First-principles data

compound & space group & system & method & result & experiment \\
\hline
Sc₂MgS₄ & I4₁/amd, No. 141 & Pb_Sc, 1 out of 8 & revPBE & calculated width of the largest electronic gap close to E_F 0.723 eV; calculated energy gap between occupied and unoccupied states 0.000 eV & undoped Sc2MgS4 (Fd-3m): band gap = 3.0 eV (powder, 300 K, optical) \\
AlLuO₃ & R3c, No. 161 & (112̄0) facet, 10.5 Å thick & PBE+D4 & conduction band minimum below the vacuum level 2.52 eV & - \\
ordered SnS₀.₅Se₁.₅ & P2₁/m, No. 11 & nanosheet, 2 ML & PET-OMat-S+D3(BJ) (machine-learned potential) & energy of cleavage 0.36 J/m2 & - \\
2H-TaS₂ & P6₃/mmc, No. 194 & Cl_S, doped with 25% chlorine & PBE+D3(BJ) & unit cell dimension a 3.280 Å; c 11.97 Å; avg. dopant–NN distance (3 neighbors) 2.525 Å; relative change in mean atomic volume 0.720 % & - \\
NbVSe₄ & P6̄m2, No. 187 & - & PBE+D3(BJ) & density of electronic states g(E) within roughly 0.4 eV on either side of the Fermi level 0.596 states/eV per atom; spin polarisation in the vicinity of the Fermi level -14.18 %; max. atomic spin moment m_s 0.825 μB & - \\
AgMo₂KC₂ & P6̄m2, No. 187 & (112̄0) facet, 6.2 Å thick & PET-OMat-S (machine-learned potential) & γ_surf 0.97 J/m2 & - \\
MgO & P4₂/mnm, No. 136 & (100) facet, 11.1 Å thick & r2SCAN+D4 & IP 5.75 eV & MgO (rock-salt, Fm-3m): ionisation energy = 6.7 eV ((100) face) \\
Au₂Sr & P6/mmm, No. 191 & - & revTPSS & density of electronic states g(E) within roughly 0.4 eV on either side of the Fermi level 0.327 states/eV per atom & - \\